Calculated properties

NiRb2F5 (Cmcm) | PBE+U | average volume per atom 18 Å³/atom
TaWZrC3 (P3m1) | PBEsol | crystallographic density Dx 12.15 g cm⁻³ | average nearest-neighbor distance 2.216 Å | lattice parameter along the a axis 3.165 Å | c lattice constant 7.750 Å | average nearest-neighbor distance at the 6-coordinate Zr site 2.304 Å
FeCoNi2 (Pmmm) | PBEsol (remark: doubtful) | net spin moment 1.4 μB per atom
TaYO4 (P-4m2) | MACE-MPA-0 (machine-learned potential) | average volume per atom 12 Å³/atom [measured: TaYO4 (P2/c): volume 12.22 Å³/atom (diffraction)]
TeF4 (P212121), strained +4.5% in shear between [001] and [010] | PBE+D3(BJ) | harmonic average of the effective mass of holes over crystal directions 0.709 m0 | strain energy per atom 1.773 meV/atom | shear stress τ 0.768 GPa
InScY2N4 (P2/m), (010) biaxial strain, ε = -0.5% | PBEsol (remark: doubtful) | average electronic part of the relative permittivity 10.28 | long-wavelength index of refraction (isotropic average) 3.206
ZnCdSn2O4 (P4/mmm) | SevenNet-l3i5 (machine-learned potential) | incompressibility 130 GPa
AlInMgO4 (R3m) | PET-OMat-S (machine-learned potential) | average volume per atom 12 Å³/atom